First-principles data

According to OFR2, S substituting for O in Ca6In2O (Fm-3m) (1 in 4) (remark: doubtful: it includes the strain energy of another functional's geometry) has a substitution energy of 2.4 eV. According to LDA, a 2D sheet of MnPdTe<sub>2</sub> (R3m, no. 160) (1-layer) has a magnetic moment of 0.9 μB per atom. At the PBEsol level, a neutral Pt interstitial in Y2Pt6P (C2/m) (36-atom cell, from the pure elements) shows a formation energy of 2.5 eV. According to HSE06, a (100)-oriented surface of okayamalite (Ca<sub>2</sub>B<sub>2</sub>SiO<sub>7</sub>) (3.5 Å slab) has an electron affinity of 1.5 eV. According to PBEsol, a (101)-oriented surface of Cr<sub>2</sub>CoB<sub>2</sub> (P4/mbm, no. 127) (9.1 Å slab) (remark: doubtful) has a work function of 4.5 eV. According to r2SCAN, a (100)-oriented surface of Rh<sub>8</sub>Co (I4/mmm, no. 139) (8.0 Å slab) (remark: not the ground state) has a mean distance to the nearest neighbour of 2.564 Å, a distance between the film's outermost nuclei of 6.499 Å and a shortest distance between two atoms of 2.534 Å. At the PBEsol level, indium incorporated on the aluminum sublattice (InAl) (8-fold site) in TiIr<sub>2</sub>RhAl<sub>4</sub> (R-3m, no. 166) (sublattice concentration 1/16) (remark: not the ground state) shows a density of states within about 0.4 eV of the Fermi level of 0.618 states/eV per atom, a spin polarisation near the Fermi level of 25.66 %, a net spin moment of the cell of 5.397 μB and a largest spin moment on one atom of 0.908 μB. According to r2SCAN, Fe substituting for V in UV2O6 (P-31m) (1 in 6) has a net spin moment of the cell of 15 μB and a largest spin moment on one atom of 3.887 μB. At the r2SCAN+D3(BJ)-ATM level, Cu2Ge3O8 (C2/m) (remark: not the ground state) shows a formation energy of -1.4 eV per atom. According to r2SCAN, indium incorporated on the tungsten sublattice (InW) (6-fold site) in pentatungsten trisilicide (C2/c, no. 15) (sublattice concentration 1/20) has a lattice constant a of 10.84 Å, a lattice constant b of 9.634 Å, a lattice constant c of 4.983 Å, a mean distance from the doped site to its 6 nearest neighbours of 2.645 Å and a change in volume per atom of 1.188 %. According to r2SCAN+D3(BJ), a (100)-oriented surface of Ti<sub>4</sub>N<sub>3</sub> (I4/mmm, no. 139) (6.3 Å slab) has a computed band gap of 0.0 eV. According to HSE06, a Rb-for-Ba substitution in Ba₂LaRuO₆ (R3̄, No. 148) (1 in 6) (remark: not the ground state; doubtful: it includes the strain energy of another functional's geometry) has a substitution energy of 4.6 eV. At the r2SCAN level, a neutral tin vacancy (VSn) in tusionite (MnB<sub>2</sub>SnO<sub>6</sub>) (40-atom supercell) shows a computed widest gap near the Fermi level of 1.321 eV and a computed gap between filled and empty levels of 0.000 eV. According to HSE06, Zr<sub>2</sub>NbSi<sub>2</sub> (P4/mbm, no. 127) has a computed band gap of 0.0 eV. At the MS0 level, a neutral Ir vacancy in MgIr2O6 (P42/mnm) (36-atom cell, from the pure elements) (remark: doubtful: it includes the strain energy of another functional's geometry) shows a formation energy of 5.6 eV. According to LDA, yttrium incorporated on the strontium sublattice (YSr) in SrAuP (P2<sub>1</sub>3, no. 198) (sublattice concentration 1/8) (remark: doubtful: it includes the strain energy of another functional's geometry) has a substitution energy of 0.3 eV. According to PBEsol, a film with its surfaces parallel to the (110) planes of Sc<sub>2</sub>HfCu (about 9 Å thick, orientation given in the ordered crystal's axes, with manganese in place of the outermost copper) has a mean distance to the nearest neighbour of 2.766 Å, a height between the outermost atoms of 6.693 Å and a distance from a replaced site to the nearest atom of the rest of the film of 2.764 Å. At the r2SCAN level, a neutral zirconium vacancy (VZr) (10-fold site) in Zr<sub>3</sub>CoSi<sub>3</sub> (C2/m, no. 12) (42-atom supercell) shows a mean outward shift of the defect site's first shell of neighbours of -0.044 Å and a largest shift of a host atom of 0.177 Å. According to PBEsol, Na3Ba3AsSb2 (P-62m) has an electron effective mass of 0.20 electron masses. According to PBEsol, Fe<sub>6</sub>SiGe<sub>2</sub> (P-62m, no. 189) has a magnetic moment of 1.3 μB per atom. In the lab, Fe3Ga (Pm-3m) shows a volume of 12.67 Å³/atom (diffraction). At the PBEsol level, Fe3Ga (I4/mmm) shows a volume of 11 Å³ per atom. At the HSE03 level, MnCoSb (Fm-3m, no. 225) shows a density of states within about 0.4 eV of the Fermi level of 0.357 states/eV per atom, a spin polarisation near the Fermi level of 9.69 % and a largest spin moment on one atom of 3.999 μB. According to PBEsol, neutral selenium on the scandium site (SeSc) in YScSe<sub>2</sub> (P4/mmm, no. 123) (32-atom supercell) has a density of states within about 0.4 eV of the Fermi level of 0.510 states/eV per atom. According to r2SCAN, a neutral yttrium vacancy (VY) in Y<sub>6</sub>UO<sub>12</sub> (R-3, no. 148) (38-atom supercell) has a net spin moment of the cell of 3 μB and a largest spin moment on one atom of 0.716 μB.